B6Sb [R-3m], start: r²SCAN | GW (G0W0 from r2SCAN) | calculated VBM–CBM gap: 3.12 eV
PbRaF6 [P21/c] | DD-r2SCANH with spin-orbit coupling | calculated VBM–CBM gap: 7.07 eV
TlCr3V2S8 [Cm] | hybrid DFT (HSE06) | calculated VBM–CBM gap: 1.66 eV
Al2InZnAs3Se [R3m] | DD-r2SCANH with spin-orbit coupling | calculated VBM–CBM gap: 1.59 eV
cervantite (diantimony tetroxide) | hybrid DFT (HSE06) | calculated VBM–CBM gap: 3.29 eV [lab value: band gap 3.26 eV (powder, UV-vis absorption at room temperature)]
Bi3Ca2Na2 [I213] | DFT (r2SCAN) | calculated VBM–CBM gap: 0.00 eV
Au3TaTe4 [P-43m] | hybrid DFT (HSE06) | calculated VBM–CBM gap: 1.76 eV
HgBe4Te5 [I-4m2] | hybrid DFT (HSE06) | calculated VBM–CBM gap: 1.94 eV